Within HSE06@PBE, the point defect Cd_Zn (site 6 of 6) in monoclinic Zn6STe5 (Cm, no. 8) (1 out of 18) is found to have a calculated largest eigenvalue gap in the neighborhood of the Fermi level of 1.598 eV and a calculated electronic gap between occupied and empty levels of 1.598 eV.

Within PBE+D3(BJ), hexagonal InGaS2 (P6_3mc, no. 186) (at a (0001) biaxial strain of +1.5%) is found to have a calculated largest eigenvalue gap in the neighborhood of the Fermi level of 0.697 eV and a calculated electronic gap between occupied and empty levels of 0.697 eV.

Within HSE06, the neutral point defect Pd_Li in tetragonal Li2PdH4 (I4/mmm, no. 139) (cell size N_atoms = 28) is found to have a calculated largest eigenvalue gap in the neighborhood of the Fermi level of 0.994 eV, a calculated electronic gap between occupied and empty levels of 0.000 eV, a total magnetic moment per cell of 1 μ_B and a maximum spin magnetic moment on a single atom of 0.409 μ_B.

Within PBE+D3, LaCuOS (P4/nmm) is found to have a calculated largest eigenvalue gap in the neighborhood of the Fermi level of 1.794 eV and a calculated electronic gap between occupied and empty levels of 1.794 eV. In the lab, it shows a band gap of 3.1 eV (298 K).

ilmenite-type ZnSnO3 (R-3) was studied in PBE, where its calculated largest eigenvalue gap in the neighborhood of the Fermi level equals 1.482 eV and its calculated electronic gap between occupied and empty levels equals 1.482 eV. Experiment gives it an optical gap of 3.7 eV (at an unstated temperature, by optical absorption).

The point defect Sb_As (site 1 of 4) in monoclinic In5PAs4 (Cm, no. 8) (1 out of 12) was studied in PBEsol0, where its calculated largest eigenvalue gap in the neighborhood of the Fermi level equals 1.035 eV and its calculated electronic gap between occupied and empty levels equals 1.035 eV.

A neutral Al vacancy (site 2 of 4) in Ga4Al4P7As (P3m1) (48-atom cell) was studied in PBEsol+D3(BJ), where its calculated largest eigenvalue gap in the neighborhood of the Fermi level equals 0.869 eV and its calculated electronic gap between occupied and empty levels equals 0.000 eV.

The neutral point defect V_Ga in GaN (cell size N_atoms = 36) was studied in HSE06@PBE, where its calculated largest eigenvalue gap in the neighborhood of the Fermi level equals 1.081 eV, its calculated electronic gap between occupied and empty levels equals 0.426 eV and its maximum spin magnetic moment on a single atom equals 0.236 μ_B. As measured, undoped GaN (P63mc) has a band gap of 3.39 eV (300 K).

The point defect N_O in α-quartz SiO2 (P3_221, no. 154) (5.56% N doping) was studied in LDA, where its calculated largest eigenvalue gap in the neighborhood of the Fermi level equals 5.291 eV and its calculated electronic gap between occupied and empty levels equals 0.501 eV. Experiment gives undoped SiO2 (P3121) a band gap of 8.6 eV (XPS valence edge plus core-level electron energy loss onset).

Within HSE03, a sheet of SnPt2S6 is found to have a calculated largest eigenvalue gap in the neighborhood of the Fermi level of 2.195 eV and a calculated electronic gap between occupied and empty levels of 2.195 eV.

Ti4PdPt3Ge4 (P-43m) was studied in PBEsol, where its calculated largest eigenvalue gap in the neighborhood of the Fermi level equals 0.872 eV and its calculated electronic gap between occupied and empty levels equals 0.872 eV.

Within r²SCAN0, hexagonal TiO2 (P6_222, no. 180) is found to have a calculated largest eigenvalue gap in the neighborhood of the Fermi level of 6.200 eV and a calculated electronic gap between occupied and empty levels of 6.200 eV. As measured, TiO2 (phase not stated) has a band gap of 3.05 eV (above 800 K).

The neutral point defect V_N (next to 3 Al and 1 In) in orthorhombic InAl2N3 (Cmc2_1, no. 36) (cell size N_atoms = 24) was studied in PBE, where its calculated largest eigenvalue gap in the neighborhood of the Fermi level equals 1.445 eV and its calculated electronic gap between occupied and empty levels equals 0.000 eV.

Within PBE0, layered LiCoO2 (R-3m) is found to have a calculated largest eigenvalue gap in the neighborhood of the Fermi level of 5.099 eV and a calculated electronic gap between occupied and empty levels of 5.099 eV.

The neutral point defect Al_Ga in rhombohedral GaAlSb2 (R3m, no. 160) (cell size N_atoms = 28) was studied in HSE06@PBE, where its calculated largest eigenvalue gap in the neighborhood of the Fermi level equals 0.975 eV and its calculated electronic gap between occupied and empty levels equals 0.975 eV.

A neutral Sn vacancy in SnGe3Te4 (Cm) (32-atom cell) was studied in LDA, where its calculated largest eigenvalue gap in the neighborhood of the Fermi level equals 0.232 eV and its calculated electronic gap between occupied and empty levels equals 0.000 eV.

The point defect Ge_Al (site 2 of 3) in rhombohedral GaAl3O6 (R3, no. 146) (1 out of 12) was studied in PBE+D3, where its calculated largest eigenvalue gap in the neighborhood of the Fermi level equals 2.930 eV and its calculated electronic gap between occupied and empty levels equals 0.188 eV. In experiments on GaAl3O6 (alloy, R-3c), the band gap is 7.88 eV (film, XPS energy-loss onset).

A neutral S vacancy (next to 1 Si and 2 Sn) in SnSiS2Se2 (Pm) (24-atom cell) was studied in HSE06@PBE, where its calculated largest eigenvalue gap in the neighborhood of the Fermi level equals 0.804 eV and its calculated electronic gap between occupied and empty levels equals 0.804 eV.

The point defect Bi_Ge in rhombohedral CsGeBr3 (1 out of 7) was studied in BLYP, where its calculated largest eigenvalue gap in the neighborhood of the Fermi level equals 0.610 eV and its calculated electronic gap between occupied and empty levels equals 0.000 eV.

Within RPBE, rhombohedral Ge3Si4 (R3m, no. 160) is found to have a calculated largest eigenvalue gap in the neighborhood of the Fermi level of 0.311 eV and a calculated electronic gap between occupied and empty levels of 0.311 eV.

Within B3LYP, the point defect I_S (site 1 of 5) in rhombohedral Mg4CdS5 (R3m, no. 160) (20% I doping) (remark: doubtful: the moment doesn't fit the electron count, so bands are partly filled on this k-mesh) is found to have a calculated largest eigenvalue gap in the neighborhood of the Fermi level of 1.792 eV, a calculated electronic gap between occupied and empty levels of 0.000 eV, a total magnetic moment per cell of 0.875 μ_B and a maximum spin magnetic moment on a single atom of 0.085 μ_B.

Within HSE06, orthorhombic In3P2As (Pmm2, no. 25) is found to have a calculated largest eigenvalue gap in the neighborhood of the Fermi level of 1.027 eV and a calculated electronic gap between occupied and empty levels of 1.027 eV.

The neutral point defect V_Sn in rutile SnO2 (biaxial ε∥ = +3% on (001), 24 atoms/cell) was studied in PBEsol, where its calculated largest eigenvalue gap in the neighborhood of the Fermi level equals 0.570 eV and its calculated electronic gap between occupied and empty levels equals 0.000 eV. In experiments on undoped SnO2 (rutile, P42/mnm), the band gap is 3.5 eV.

Within PW91, the neutral point defect Cu_i in rhombohedral LiNbF6 (R-3, no. 148) (-2% equibiaxial strain in (0001) ∥ cubic {111}, supercell size: 32 atoms) is found to have a calculated largest eigenvalue gap in the neighborhood of the Fermi level of 1.206 eV and a calculated electronic gap between occupied and empty levels of 0.000 eV.

Within LDA, the neutral point defect V_Se in rhombohedral TlBiSeTe (R3m, no. 160) (cell size N_atoms = 28) is found to have a calculated largest eigenvalue gap in the neighborhood of the Fermi level of 0.233 eV and a calculated electronic gap between occupied and empty levels of 0.233 eV.

The neutral point defect V_Sc in rhombohedral ScCl3 (R-3, no. 148) (biaxial ε∥ = +1.5% on (0001), 32 atoms/cell) was studied in r²SCAN+rVV10, where its calculated largest eigenvalue gap in the neighborhood of the Fermi level equals 2.547 eV and its calculated electronic gap between occupied and empty levels equals 1.466 eV.

triclinic HfZr3O8 (P1, no. 1) was studied in optB88-vdW, where its calculated largest eigenvalue gap in the neighborhood of the Fermi level equals 3.700 eV and its calculated electronic gap between occupied and empty levels equals 3.700 eV.

PbBi2ZrO6 (R3) was studied in LDA, where its calculated largest eigenvalue gap in the neighborhood of the Fermi level equals 2.111 eV and its calculated electronic gap between occupied and empty levels equals 2.111 eV.

The neutral point defect O_i in trigonal In2AlN3 (P3m1, no. 156) (cell size N_atoms = 24) was studied in HSE06@PBE, where its calculated largest eigenvalue gap in the neighborhood of the Fermi level equals 1.428 eV and its calculated electronic gap between occupied and empty levels equals 1.428 eV.

The point defect C_N in Th3P4-type Hf3N4 (1 out of 16) was studied in r2SCAN, where its calculated largest eigenvalue gap in the neighborhood of the Fermi level equals 1.151 eV and its calculated electronic gap between occupied and empty levels equals 0.000 eV. Experimentally, undoped Hf3N4 (I-43d) has a band gap of 1.8 eV (at an unstated temperature, by x-ray absorption and emission).

trigonal Ga2AlN3 (P3m1, no. 156) was studied in HSE06@PBE, where its calculated largest eigenvalue gap in the neighborhood of the Fermi level equals 3.705 eV and its calculated electronic gap between occupied and empty levels equals 3.705 eV. As measured, Ga2AlN3 (alloy, P63mc) has a band gap of 4.09 eV (film, photoluminescence peak).

Within B3LYP, spinel MgRh2O4 is found to have a calculated largest eigenvalue gap in the neighborhood of the Fermi level of 3.440 eV and a calculated electronic gap between occupied and empty levels of 3.440 eV.